Simulation summary

crystal, symmetry, case, method, remark, result, experiment
Al3PAsSb, Imm2, -, DFT (LDA), -, longitudinal wave velocity of the polycrystalline aggregate 5.801 km s⁻¹; v_t (polycrystal) 3.222 km s⁻¹; Debye temperature from elastic constants 372.6 K, -
Ti5Te4, I4/m, pressurized to 4 GPa, DFT-PBE, -, relative change in volume ΔV/V_0 -4.985 %, -
BiTaBr8, P2/m, -, PET-OMat-S+D3(BJ) (machine-learned potential), -, mean atomic volume 32.0 A^3/atom, -
ZnSeO4, P2/c, -, DFT-PBEsol, doubtful: the gap is so narrow that the bands may be inverted, hole effective mass m_h* harmonically averaged over directions 1.291 m_e, -
PtSe2, -, "2D sheet, isotropic in-plane strain of -0.75%", DFT-PBEsol, -, calculated VBM–CBM gap 1.35 eV, -
Na2LiNi3O6, P-1, biaxially strained by -4.5% in the (010) plane, RPBE, -, DOS near E_F (about ±0.4 eV) 0.350 states/eV per atom; spin polarisation in the vicinity of the Fermi level 89.65 %; maximum spin magnetic moment on a single atom 0.793 μ_B, -
Cd2ZnS3, I-4m2, "(001) in-plane biaxial strain of +3%, no out-of-plane cell relaxation", AM05, -, calculated lowest direct bandgap 1.313 eV, -
Pb2ZrHfO6, P4/mmm, -, DFT-r2SCAN, -, formation energy per atom -2.79 eV per atom, -
TiTaSiGe, Pmmm, "-4.5% biaxial strain in the (001) plane, other dimensions held", vdW-DF-cx, -, calculated VBM–CBM gap 0.00 eV, -
Gd3AgSnTe7, P63, -, PBE+U, -, maximum spin magnetic moment on a single atom 6.900 μ_B, -
ordered Hf0.25Ti0.75O2, C2/m, biaxially strained by +1% in the (100) plane, DFT-PBEsol, -, hole effective mass m_h* harmonically averaged over directions 2.491 m_e; strain energy per atom 2.072 meV per atom; direction-averaged in-plane stress σ_ip (positive for tension) 3.241 GPa, -
BeCd2, Amm2, -, TPSS, doubtful: it includes the strain energy of another functional's geometry, formation energy per atom 0.31 eV per atom, -
ordered Sc0.75Al0.25N, P-6m2, -, DFT-HSE06, -, calculated VBM–CBM gap 2.18 eV, -
ScTaO4, P-4m2, -, BLYP, doubtful, electron band mass 0.67 m_e, -
orthorhombic PtSi, -, -, DFT-PBEsol, without LO-TO splitting, top zone-centre optical mode 405 cm^-1, -
Ba4Nb2O9, P63/m, biaxially strained by +1.6% in the (0001) plane, PET-MAD-S 1.6 (machine-learned potential), -, strain energy per atom 4.006 meV per atom; direction-averaged in-plane stress σ_ip (positive for tension) 2.216 GPa, -
AgBiO2, P4mm, -, optB88-vdW, -, formation energy per atom -0.77 eV per atom, -
Mg14CuMnO16, P4/mmm, biaxially strained by -1.6% in the (001) plane, DFT-PBEsol, -, mean atomic volume 9.2 A^3/atom, -
Ba2TiReO6, Fm-3m, -, DFT-r2SCAN, -, DOS near E_F (about ±0.2 eV) 0.291 states/eV per atom; spin polarisation in the vicinity of the Fermi level 34.33 %; maximum spin magnetic moment on a single atom 1.704 μ_B, -
Na6Sn2S7, C2/c, biaxially strained by -2.25% in the (100) plane, DFT-PBE, -, mean atomic volume 25.5 A^3/atom, unstrained Na6Sn2S7 (C2/c): volume 24.72 Å³/atom (diffraction)
TiSiO4, Cmmm, -, MACE-MPA-0+D3(BJ) (machine-learned potential), -, wavenumber of the lowest-lying optical phonon at the Brillouin zone centre (negative if imaginary) 179.7 cm^-1, -
ordered Hf0.5Ti0.5NbO4, Pm, [100] axis strained uniaxially by -1.2%, DFT-PBEsol, -, mean atomic volume 11.5 A^3/atom, -
Li3AsO4, I4/mmm, -, DFT-r2SCAN, -, hole effective mass m_h* harmonically averaged over directions 1.367 m_e, -
IrRuNi2Si4, Pm, -, SevenNet-0 (machine-learned potential), -, mean atomic volume 13.2 A^3/atom, -
BiSbSe2Te, -, "sheet, +2% biaxial strain in its plane", PET-OMat-S (machine-learned potential), -, wavenumber of the lowest-lying optical phonon at the Brillouin zone centre (negative if imaginary) 41.58 cm^-1, -
V3Se4S2, -, "sheet, on the lattice of Sn3Se4S2", PW91, -, maximum spin magnetic moment on a single atom 1.435 μ_B, -
ordered Cd0.2Zn0.8S0.2Se0.8, R3m, -, DFT-PBE, -, formation energy per atom -0.68 eV per atom, -
CrTiCN, R3m, biaxially strained by -1% in the (0001) plane, DFT-PBEsol, -, DOS near E_F (about ±0.2 eV) 0.764 states/eV per atom; average Fermi velocity 2.125 10⁵ m/s; spin polarisation in the vicinity of the Fermi level 40.24 %; strain energy per atom 2.148 meV per atom; direction-averaged in-plane stress σ_ip (positive for tension) -3.717 GPa, -
GeCO4, C2, -, PET-MAD-S 1.6 (machine-learned potential), -, mean atomic volume 13.7 A^3/atom, -
ordered InP0.5Sb0.5, P3m1, pressurized to 2 GPa, SevenNet-0 (machine-learned potential), -, mean atomic volume 30.0 A^3/atom, -
fluorite-type NiSi2, -, [111] axis strained uniaxially by +2%, DFT (LDA), -, calculated VBM–CBM gap 0.00 eV, -
simple cubic Bi, -, -, LAK, -, DOS near E_F (about ±0.2 eV) 0.594 states/eV per atom; average Fermi velocity 16.33 10⁵ m/s, -